Computed values

SevenNet-0 (machine-learned potential) gives Y₄PS₃ (Pm-3m) a volume per atom of 22 A^3/atom. PET-MAD-S 1.6+D3(BJ) (machine-learned potential) gives In₂BAlN₄ (I-4) a volume per atom of 11 A^3/atom. GFN1-xTB (tight binding) gives ordered Ga₀.₇₅Al₀.₂₅N (Pmc2₁) a volume per atom of 13 A^3/atom. PBE predicts that In₂HfSiO₇ (Cm) has a volume per atom of 14 A^3/atom. PBE+D3(BJ) gives Sn2GeSe6 (C2/m) a volume per atom of 25 A^3/atom. PET-OMAD-S (machine-learned potential) gives ordered Na₀.₅Li₀.₅Ba₃N (P-6m2) a volume per atom of 40 A^3/atom. PET-MAD-S 1.6 (machine-learned potential) predicts that SrSnP (P4/nmm) has a volume per atom of 29 A^3/atom. SevenNet-l3i5 (machine-learned potential) predicts that the tin oxide SnO₂ (I4/m) has a volume per atom of 16 A^3/atom. In the lab, SnO2 (P42/mnm) shows a volume of 11.92 Å³/atom (diffraction).